We ran DFT (PBE) on the trigonal WSiC₂(112̄0) surface (space group No. 156) (7.8 Å thick) and found that its work function φ is 4.55 eV.
When the tetragonal SrAuSi₃(100) surface (space group No. 107) (6.6 Å thick) is calculated with BLYP, the work function φ is 3.58 eV.
When the orthorhombic CoFe(010) surface (space group No. 65) (4.0 Å thick) is calculated with DFT (PBE), the work function φ is 4.76 eV.
When the (100) surface plane of orthorhombic Cu₂GeTe₃ (copper germanium telluride) (space group No. 44) (8.5 Å thick) is calculated with DFT (PBEsol), the work function φ is 4.92 eV.
When the orthorhombic V₃B₄(100) surface (space group No. 71) (7.4 Å thick) is calculated with r2SCAN meta-GGA, the work function φ is 4.59 eV.
We ran PBE+D3(BJ) on an isolated sheet of monoclinic InSbTe₃ (space group No. 12) (1-layer slab) and found that its work function φ is 4.94 eV.
We ran optB88-vdW on an isolated sheet of monoclinic NbWS₂Se₂ (space group No. 8) (2 ML) (remark: doubtful) and found that its work function φ is 6.06 eV.
When the (010) surface of PtPdGeSi (space group P21/m) (7.2 Å film) is calculated with r2SCAN meta-GGA, the work function φ is 4.72 eV.
We ran DFT (PBEsol) on the (100) surface of TaNb3O8 (space group Cmmm) (10.4 Å film) and found that its work function φ is 3.86 eV.
We ran DFT (PBE) on the cubic NiPdSi(110) surface (space group No. 216) (9.8 Å thick) and found that its work function φ is 4.85 eV.
We ran r2SCAN meta-GGA on the cubic TiMg(110) surface (space group No. 221) (9.4 Å thick) and found that its work function φ is 3.67 eV.
We ran DFT (PBE) on a (001) film of LuS (about 11 Å thick, with Sc for the outermost Lu) and found that its work function φ is 2.82 eV.
We ran r2SCAN meta-GGA on the monoclinic CoNiGeSi(001) surface (space group No. 11) (11.7 Å thick) and found that its work function φ is 4.32 eV.
When the orthorhombic TiMoP₂(010) surface (space group No. 44) (8.2 Å thick) is calculated with DFT (PBEsol), the work function φ is 4.63 eV.
When the orthorhombic VNbN₂(110) surface (space group No. 36) (11.8 Å thick) is calculated with DFT (PBE), the work function φ is 2.75 eV.
When the orthorhombic ordered Zr₀.₅Ti₀.₅Si₂(010) surface (space group No. 59) (5.4 Å thick) is calculated with DFT-LDA, the work function φ is 4.60 eV.
When the (001) surface of rock-salt TiN (space group Fm-3m) (8.5 Å film) is calculated with DFT (PBE), the work function φ is 2.79 eV. In the lab, TiN (Fm-3m) shows a work function of 3.75 eV.
We ran DFT (PBEsol) on the rhombohedral AuAg₃(112̄0) surface (space group No. 166) (5.8 Å thick) and found that its work function φ is 4.50 eV.
When an isolated sheet of rhombohedral CaSiTe₃ (space group No. 160) (2 ML) is calculated with r2SCAN+rVV10 (remark: doubtful), the work function φ is 4.90 eV.
When a film, in (100) orientation, of Ti₂WSi₆ (film thickness ca. 8 Å, Miller indices {001} in the underlying tetragonal lattice, Ge substitution at the outermost Si positions) is calculated with r2SCAN meta-GGA, the work function φ is 4.84 eV.
When the (110) surface plane of Pd (palladium) (11.0 Å thick) is calculated with optB88-vdW, the work function φ is 5.04 eV. Experimentally, it has a work function of 5.2 eV ((110) face).
We ran r2SCAN meta-GGA on zirconium-site lutetium (site 1 of 2) in a sheet of HfZr₂TaS₈ (substituted fraction x = 1/4) and found that its work function φ is 5.31 eV.
When the tetragonal CoAgAl₂(110) surface (space group No. 123) (4.0 Å thick) is calculated with DFT-LDA (remark: doubtful), the work function φ is 4.56 eV.
When the monoclinic Ti₅Nb(010) surface (space group No. 8) (7.1 Å thick) is calculated with optB88-vdW, the work function φ is 3.52 eV.
When the C40 tantalum disilicide(0001) surface (4.4 Å thick) is calculated with DFT (PBEsol), the work function φ is 4.65 eV. Experiment gives TaSi2 (P6222) a work function of 4.71 eV (298 K).
When the (100) surface of SrSi (space group Cmcm) (4.7 Å film) is calculated with rev-vdW-DF2, the work function φ is 2.61 eV.
When the orthorhombic Ti₃MoCo₂(110) surface (space group No. 42) (6.4 Å thick) is calculated with DFT-LDA, the work function φ is 4.32 eV.
When an isolated sheet of trigonal HfSeTe (space group No. 156) (2 ML) is calculated with PBE+D3(BJ) (remark: doubtful), the work function φ is 4.84 eV.
When the orthorhombic W₅Mo(010) surface (space group No. 65) (4.5 Å thick) is calculated with rSCAN, the work function φ is 4.71 eV.
We ran DFT (PBEsol) on the hexagonal TiPdGe(101̄0) surface (space group No. 189) (9.5 Å thick) and found that its work function φ is 4.53 eV.
We ran DFT (PBE) on the cubic MnNiAs(110) surface (space group No. 216) (10.0 Å thick) and found that its work function φ is 4.45 eV.
When the hcp rhenium(112̄0) surface (space group No. 194) (8.3 Å thick) is calculated with DFT (PBE), the work function φ is 4.43 eV. Measurements on the (11-20) surface of Re (P63/mmc) find a work function of 5.08 eV (single crystal, (11-20) face, clean surface, field emission).